Simulation summary

formula	space group	method	remark	result	lab value
AgLaF4	No. 174	HSEsol	-	calculated minimum direct band gap 4.83 eV; calculated density 6.26 g/cm3; energy relative to competing phases 3 meV atom⁻¹	-
ZnNa2GeO4	No. 7	HSE06	-	calculated minimum direct band gap 4.62 eV; calculated fundamental gap including spin–orbit effects 4.53 eV; calculated density 3.84 g/cm3; energy relative to competing phases -25 meV atom⁻¹	-
Ca2HgZnS4	I-42m	HSE06	-	calculated minimum direct band gap 2.70 eV; calculated fundamental gap including spin–orbit effects 2.54 eV	-
ordered ZnTe0.5S0.5	No. 8	HSEsol	-	calculated minimum direct band gap 2.06 eV; calculated fundamental gap including spin–orbit effects 1.94 eV; calculated density 5.17 g/cm3; energy relative to competing phases 48 meV atom⁻¹	ZnTe0.5S0.5 (alloy): band gap = 2.36 eV
YbCrO3	Pnma	r2SCAN+U	-	calculated minimum direct band gap 0.19 eV; calculated fundamental gap including spin–orbit effects 0.21 eV	-
CdSbS2Cl	No. 62	HSE06+D3	-	calculated minimum direct band gap 2.61 eV; calculated density 4.94 g/cm3; energy relative to competing phases -18 meV atom⁻¹	-
SmSbO4	No. 2	r2SCANh	4f levels left out	calculated minimum direct band gap 4.26 eV	-
FeHoO3 perovskite	-	HSE06	4f levels left out	calculated minimum direct band gap 3.64 eV; calculated fundamental gap including spin–orbit effects 3.63 eV	band gap = 2.07 eV (orthorhombic GdFeO3-type perovskite, powder, 300 K, UV-Vis-NIR absorption), optical gap = 2.07 eV (taking the gap as direct, at room temperature, from a Tauc plot of absorbance, on a polycrystal)
ordered Mg0.75Cd0.25S	No. 215	HSEsol	-	calculated minimum direct band gap 3.73 eV; calculated fundamental gap including spin–orbit effects 3.70 eV; calculated density 2.85 g/cm3; energy relative to competing phases 47 meV atom⁻¹	-
ordered InSe0.25S0.75	No. 31	HSE06	-	calculated minimum direct band gap 1.68 eV	-
GaZn2NaTe4	No. 121	HSE06	-	calculated minimum direct band gap 1.87 eV; calculated fundamental gap including spin–orbit effects 1.59 eV; calculated density 4.83 g/cm3; energy relative to competing phases 40 meV atom⁻¹	-
NdAgOS	P4/nmm	HSE06	4f levels left out	calculated minimum direct band gap 2.24 eV	-
Sn2Bi2Te5	No. 164	HSE06+D3	-	calculated minimum direct band gap 0.48 eV; calculated density 7.59 g/cm3; energy relative to competing phases 0 meV atom⁻¹	-
GaPSe2S2	P222	HSEsol	-	calculated minimum direct band gap 2.90 eV; calculated density 3.11 g/cm3; energy relative to competing phases 35 meV atom⁻¹	-
InTe	No. 160	HSE06+D3	-	calculated minimum direct band gap 1.00 eV; calculated fundamental gap including spin–orbit effects 0.76 eV; calculated density 5.94 g/cm3; energy relative to competing phases -21 meV atom⁻¹	InTe (I4/mcm): band gap = 0.22 eV (polycrystal, optical absorption); InTe (tetragonal TlSe-type, I4/mcm): band gap = 0.4 eV (77 K, scanning tunnelling spectroscopy); InTe (tetragonal, I4/mcm): density = 6.29 g/cm³
CuIn2AsTe2	I-4m2	HSE06	-	calculated minimum direct band gap 0.60 eV; calculated fundamental gap including spin–orbit effects 0.41 eV; calculated density 5.78 g/cm3; energy relative to competing phases 3 meV atom⁻¹	-